Computed values

tetragonal tungstic oxide [P4/ncc], (100) slab, 7.9 Å film
functional: HSE06
electron affinity: 6.24 eV
lab value: WO3 (P21/c): electron affinity 6.4 eV

Sr2MgH6 [P-3m1], V_H^{0}, 27-atom cell
functional: PW91
remark: doubtful
net spin moment of the cell: 1 μB

alpha-SnS [Pnma]
functional: PBE
lattice constant a: 11.47 Å
lattice constant b: 4.025 Å
lattice constant c: 4.424 Å
density: 4.901 g/cm³
mean distance to the nearest neighbour: 2.651 Å
shortest distance between two atoms: 2.651 Å
lab value: a = 11.19, b = 3.98, c = 4.33 Å (295 K, synchrotron powder XRD, on the paper's own axes), density 5.22 g/cm³ (herzenbergite)

AlBCO [P3m1], ultrathin sheet, 2 layers
functional: rev-vdW-DF2
remark: doubtful
ionization potential: 3.97 eV

TiPtSi [F-43m], (110) slab, 10.4 Å film
functional: revPBE
remark: doubtful: it includes the strain energy of another functional's geometry
surface energy: 1.94 J/m²

MoSeTe [P63mc]
functional: rev-vdW-DF2
calculated band gap: 0.64 eV

AuAg [Pmmn], (010) slab, 12.1 Å film
functional: PBE
density of states within about 0.2 eV of the Fermi level: 0.318 states/eV per atom

gallium(III) phosphide (GaP) [R-3m]
functional: PET-OMAD-S (machine-learned potential)
volume: 20.1 Å³ per atom
lab value: GaP (F-43m): volume 20.24 Å³/atom (diffraction)

TaRuNiAl [P4mm]
functional: PBEsol
bulk modulus: 211 GPa

FeCu3 [P4/mmm], (110) surface, 5.4 Å film
functional: PBE
mean distance to the nearest neighbour: 2.507 Å
distance between the film's outermost nuclei: 3.610 Å
shortest distance between two atoms: 2.440 Å

In2TeSe [R3m], ultrathin sheet, 1 layer
functional: PBE+D3
calculated band gap: 1.17 eV

MgZnHF3 [Cmcm]
functional: PBEsol
elastic Debye temperature: 478.1 K